Computed values

Measurements on C9H9ClN4O (P-1) find a volume of 10.42 Å³/atom (293 K, diffraction). When C9H9ClN4O (No. 2) is calculated with r2SCAN+rVV10, the average volume per atom is 9.6 Å^3/atom. When SrCa2Sn (Cmcm) is calculated with r²SCAN, the average volume per atom is 38.4 Å^3/atom. When La2Mg4NiAg (No. 38) is calculated with r²SCAN, the average volume per atom is 23.9 Å^3/atom. When BaSrGa2Ge2 (P-3m1) is calculated with r²SCAN, the average volume per atom is 26.4 Å^3/atom. When Nb6Mo5Rh (No. 71) is calculated with r²SCAN, the average volume per atom is 16.5 Å^3/atom. We ran r2SCAN+rVV10 on C13H10BrN3O2 (No. 2) and found that its average volume per atom is 10.1 Å^3/atom. When PdPt6In (No. 123) is calculated with r²SCAN, the average volume per atom is 15.7 Å^3/atom. When Y2NiAlO6 (No. 14) is calculated with r2SCAN+U, the average volume per atom is 10.5 Å^3/atom. We ran r²SCAN on CaNi4Si2 (No. 136) and found that its average volume per atom is 13.2 Å^3/atom. We ran r²SCAN on Sr2Mn2Ni15 (No. 166) and found that its average volume per atom is 13.2 Å^3/atom. When ScNpMoO6 (No. 102) is calculated with r²SCAN, the average volume per atom is 12.8 Å^3/atom. When Ti5NbPt2 (No. 115) is calculated with r²SCAN, the average volume per atom is 16.1 Å^3/atom. When SbOF3 (No. 74) is calculated with r2SCAN+rVV10, the average volume per atom is 13.1 Å^3/atom. When KCuS (Pnma) is calculated with r2SCAN+rVV10, the average volume per atom is 28.6 Å^3/atom. We ran r²SCAN on Y2Ni3Si5 (No. 72) and found that its average volume per atom is 14.9 Å^3/atom. We ran r²SCAN on Y2Mg2Ru (No. 139) and found that its average volume per atom is 23.9 Å^3/atom.